We ran r²SCAN on Zn₄V₂O₉ (space group P2₁) and found that its compression modulus is 111 GPa.
When Co₂MnSn (space group Fm3̄m) is calculated with r²SCAN, the compression modulus is 173 GPa.
We ran r2SCAN+rVV10 on Tl₆Si₂O₇ (space group P3̄) and found that its compression modulus is 24 GPa.
When CaHg(CO₃)₂ (space group R3̄) is calculated with r²SCAN, the compression modulus is 88 GPa.
When TaBeB (space group P63/mmc) is calculated with r²SCAN, the compression modulus is 254 GPa.
We ran r²SCAN on Zr5S2 (space group C2/c) and found that its compression modulus is 125 GPa.
We ran r2SCAN+rVV10 on Ga₃W(NO₂)₄(NO₃)₁₆ (space group P1) and found that its compression modulus is 16 GPa.
We ran r2SCAN+D4 on TbBi2O4Br (space group P4/mmm) and found that its compression modulus is 77 GPa.
When Ag2SiS3 (space group P21/c) is calculated with r²SCAN, the compression modulus is 42 GPa.
When InMoO₄ (space group P2/c) is calculated with r2SCAN+rVV10, the compression modulus is 173 GPa.
We ran r²SCAN on CdGa₄Sb₄Te (space group R3m) and found that its compression modulus is 50 GPa.
We ran r2SCAN+rVV10 on ScPtSn (space group P6̄2c) and found that its compression modulus is 135 GPa.
When Mg₂Ni₆B (space group Fm3̄m) is calculated with r2SCAN+rVV10, the compression modulus is 171 GPa.
When HfRuGe (space group P6̄2m) is calculated with r²SCAN, the compression modulus is 203 GPa.
When Zr₃BeP₂ (space group Pnma) is calculated with r²SCAN, the compression modulus is 154 GPa.
When CdV₄O₁₀ (space group P1̄) is calculated with r2SCAN+U, the compression modulus is 105 GPa.
When CuInTeS (space group Cc) is calculated with r²SCAN, the compression modulus is 60 GPa.
When Zr5TiN6 (space group C2/m) is calculated with r²SCAN, the compression modulus is 263 GPa.
We ran r2SCAN+rVV10 on Sc₂TiPt₃ (space group P4/mmm) and found that its compression modulus is 161 GPa.
When Co₂PdNb₄Se₁₂ (space group C2/m) is calculated with r2SCAN+rVV10, the compression modulus is 41 GPa.
We ran r²SCAN on Al₄SiC₄ (space group P6₃cm) and found that its compression modulus is 181 GPa. When Al4SiC4 (P63mc) is measured, the bulk modulus is 182 GPa (powder, 295 K, energy-dispersive synchrotron X-ray diffraction to 6 GPa).
When Ta₇Nb₈PbC₁₆ (space group P1̄) is calculated with r²SCAN, the compression modulus is 291 GPa.
We ran r²SCAN on V₃Cr₃C (space group Fd3̄m) and found that its compression modulus is 258 GPa.
We ran r²SCAN on Sr₂Mg₂As₃ (space group C2/m) and found that its compression modulus is 49 GPa.